We ran HSE on orthorhombic Zn$_{2}$Li$_{2}$RbCsO$_{4}$ (C222) (-2% uniaxial strain along [001]) and found that its calculated minimum vertical band gap is 4.148 eV.
We ran GGA-PBEsol on monoclinic Ga$_{2}$Na$_{6}$As$_{3}$P (Cm) (on the lattice of Na6Al2As3P) and found that its calculated minimum vertical band gap is 0.816 eV.
When monoclinic Li$_{2}$RbCsBrCl$_{3}$ (Cm) is calculated with M11, the calculated minimum vertical band gap is 10.25 eV.
We ran HSE on tetragonal Li$_{2}$NaBrI$_{2}$ (I4/mmm) (at 2 GPa) and found that its calculated minimum vertical band gap is 5.379 eV.
We ran TPSSh on cubic GaPtNb (F$\bar{4}$3m) and found that its calculated minimum vertical band gap is 0.980 eV.
We ran GW (G₀W₀@r²SCAN) on monoclinic Hg$_{3}$PbTeSe$_{3}$ (Cm) and found that its calculated minimum vertical band gap is 1.503 eV.
When monoclinic SnCu$_{4}$GeS$_{6}$ (Cm) (+2% biaxial strain in the (100) plane) is calculated with HSEsol, the calculated minimum vertical band gap is 0.481 eV.
We ran r²SCANh on monoclinic Al$_{3}$InN$_{3}$P (Pm) (-2.25% biaxial strain in the (001) plane, other dimensions held) and found that its calculated minimum vertical band gap is 0.817 eV.
When scheelite hafnium germanate (+1.2% biaxial strain in the (001) plane) is calculated with GGA-PBEsol, the calculated minimum vertical band gap is 4.103 eV.
When tetragonal Au$_{2}$Pb$_{5}$O$_{8}$ (I4/mmm) (on the lattice of Ba5Au2O8) is calculated with HSE12s, the calculated minimum vertical band gap is 1.094 eV.
When cubic BiAgCaSr (F$\bar{4}$3m) is calculated with HSE, the calculated minimum vertical band gap is 0.217 eV.
We ran DFT-LDA on RbKPtH2 (R3m) and found that its calculated minimum vertical band gap is 2.275 eV.
When orthorhombic ZnCdSe$_{2}$ (Pmc2$_{1}$) is calculated with HSE, the calculated minimum vertical band gap is 1.825 eV. Experiment gives ZnCdSe2 (alloy, F-43m) a band gap of 2.1 eV (experimental value quoted from Adachi's 2009 compilation).
We ran HSE on HgAlSe (P-6m2) and found that its calculated minimum vertical band gap is 0.838 eV.
When orthorhombic Sr$_{4}$SbCl$_{5}$ (Immm) (on the lattice of Ba4SbCl5) is calculated with r²SCANh, the calculated minimum vertical band gap is 2.393 eV.
We ran DSH on ilmenite-type zinc metagermanate (R$\bar{3}$) (-2.4% biaxial strain in the (0001) plane) and found that its calculated minimum vertical band gap is 6.289 eV.